r2SCAN run on UAs2 (Pnma, No. 62), under biaxial strain of +2.4% in the (100) plane finished: mean density of states in a window of roughly ±0.4 eV centred on E_F = 0.728 states/eV per atom, spin polarisation in the vicinity of the Fermi level = 83.03 %, largest on-site spin moment = 2.042 μB [experiment: unstrained UAs2 (tetragonal, P4/nmm): ordered moment = 1.6 μB (for U, neutron diffraction)]
r2SCAN run on Sr2PdLiAs2 (P-6m2, No. 187), +0.5% strain applied along the [010] axis finished: length of lattice vector c = 8.631 Å, theoretical density = 5.126 g/cm³, average distance from each atom to its closest neighbor = 2.769 Å, shortest center-to-vertex distance in the As coordination polyhedron = 2.512 Å, longest center-to-vertex distance in the As coordination polyhedron = 2.519 Å, average Poisson strain = -0.126 %
AK13 run on CrGaB2O6 (R-3, No. 148), +1.5% strain applied along the [0001] axis finished: largest on-site spin moment = 2.961 μB
PBEsol run on USbBi (P4/nmm, No. 129), under biaxial strain of +1.2% in the (001) plane finished: total magnetic moment per atom = 0.00 μB per atom
PBEsol run on Cs2PdO2 (Immm, No. 71) finished: electron band mass = 1.12 m_0
PET-OMat-S (machine-learned potential) run on Zr3Ti2Se10 (C2/m, No. 12) (remark: doubtful: it includes the strain energy of another functional's geometry) finished: enthalpy of formation = -1.24 eV atom⁻¹
PBEsol run on Ti2NbCo8Al (Fmmm, No. 69) finished: mean density of states in a window of roughly ±0.4 eV centred on E_F = 1.051 states/eV per atom
r2SCAN run on Zn2Sn2AsP2Sb (P1) finished: direction-averaged hole mass m_h (harmonic mean) = 0.107 m_0
PBEsol run on MnCoPd2Pt8 (I4mm, No. 107) finished: volume per atom = 14.4 Å^3/atom
LDA run on Pb2Se3 (R-3m, No. 166), with the lattice vectors of Sn2Se3 finished: mean density of states in a window of roughly ±0.2 eV centred on E_F = 0.502 states/eV per atom
HSE06 run on CsTiS2 (R3m, No. 160) finished: total magnetic moment per atom = 0.25 μB per atom
optB88-vdW run on SiCl3 (R-3, No. 148), under biaxial strain of -1.6% in the (0001) plane finished: energy relative to the unstrained structure = 1.726 meV per atom, average in-plane stress (σ_xx + σ_yy)/2 (tensile > 0) = -0.688 GPa
PET-OMat-S (machine-learned potential) run on Fe3GaC2 (P6_3/mmc, No. 194) finished: volume per atom = 9.8 Å^3/atom
r2SCAN run on Ba2YFe3O8 (P4/mmm, No. 123), under biaxial strain of -1.5% in the (100) plane finished: volume per atom = 12.8 Å^3/atom
r2SCAN run on TiFe3In2 (P4/mmm) (remark: doubtful) finished: mean density of states in a window of roughly ±0.2 eV centred on E_F = 0.504 states/eV per atom, spin polarisation in the vicinity of the Fermi level = -50.80 %, largest on-site spin moment = 2.911 μB
PBEsol+SOC run on TlAs2 (P6/mmm, No. 191) finished: theoretical electronic band gap = 0.00 eV
PBEsol run on tetragonal SnTiO3 (P4mm) finished: theoretical minimum vertical band gap = 2.117 eV
PBEsol run on UIn3 (Pm-3m, No. 221) finished: volume per atom = 23.7 Å^3/atom [experiment: volume = 24.35 Å³/atom (diffraction)]
LDA run on Mg3Pb3Cu4In4 (Cm, No. 8), Cm ordered phase, 88% dissimilar pairs (remark: doubtful: it includes the strain energy of another functional's geometry) finished: relative energy taking the C2/m atomic ordering with 100% unlike-species pairs as zero = 3.458 meV per atom
PBEsol run on Te2SeSO8 (Cm), -0.8% uniaxial strain along [100] finished: electron band mass = 0.50 m_0
r2SCAN run on Cd5Hg3S8 (P3m1, No. 156), P3m1 ordered phase, 38% dissimilar pairs finished: theoretical minimum vertical band gap = 0.713 eV
LDA run on famatinite-type Cu3SbSe4 finished: mean density of states in a window of roughly ±0.2 eV centred on E_F = 0.323 states/eV per atom
optB88-vdW run on Au7Ni2In2 (Immm, No. 71) (remark: doubtful: it includes the strain energy of another functional's geometry) finished: enthalpy of formation = 0.05 eV atom⁻¹
SevenNet-0 (machine-learned potential) run on Gd2Pt5Si2 (P4/mmm, No. 123) finished: elastic stiffness constant C44 = 40.32 GPa, VRH Poisson's ratio = 0.392, speed of sound (longitudinal, polycrystalline) = 3.878 km s⁻¹, shear sound speed (polycrystalline) = 1.634 km s⁻¹, elastic-constant Debye temperature T_D = 211.6 K